First-principles data

1. Ti5MoCo4 (P4/mmm, no. 123), (110) biaxial strain, ε = -1.5%: rMS-RPBEl density of states N(E) averaged over approximately EF ± 0.2 eV 0.958 states/eV per atom
2. antiferrodistortive strontium titanate, -1% strain applied along the [100] axis: PBEsol0 calculated direct band gap 4.082 eV [lab value: unstrained SrTiO3 (perovskite, I4/mcm): band gap 3.26 eV (single crystal, 3 K, optical absorption)]
3. In4Al2NSb3As2 (Pm): r²SCAN V/N 27 A^3/atom
4. Ti4TaCo3 (P4/mmm), +1.6% uniaxial strain along [110]: PET-OMat-S (machine-learned potential) strain energy per atom 1.398 meV atom⁻¹, uniaxial stress (tension positive) 1.967 GPa
5. La2CuC (Immm): mBEEF calculated band-gap energy 0.0 eV
6. LaCr2Ge2C (P4/mmm): r²SCAN a 4.054 Å, lattice parameter c 5.762 Å, volumetric mass density 7.016 g cm⁻³, mean nearest-neighbour (NN) spacing 2.351 Å, average bond length from Ge to its 14 closest atoms 2.981 Å
7. Ga3AlAs2Sb2 (Pmm2): PBEsol softest optical mode frequency at q = 0 (negative if unstable) 49.33 1/cm, lattice thermal conductivity at 300 K, averaged over x, y and z 21.24 W/(m·K), directionally averaged lattice thermal conductivity at 300 K without isotope scattering 21.57 W/(m·K)
8. rhombohedral Bi2Se3 (R-3m), -4.5% uniaxial strain along [0001]: GFN1-xTB (tight binding) V/N 25 A^3/atom [lab value: unstrained Bi2Se3 (R-3m): volume 28.38 Å³/atom (diffraction)]
9. CaCdPH (P63mc): B3PW91 calculated direct band gap 2.729 eV
10. HfNb3N4 (Pmmm, no. 47): PBEsol ΔHf -1.4 eV/atom
11. TiVAs (P4/nmm): MACE-MPA-0 (machine-learned potential) V/N 15 A^3/atom
12. Na3AuSe2 (R-3c): BLYP effective mass of electrons 0.33 m_e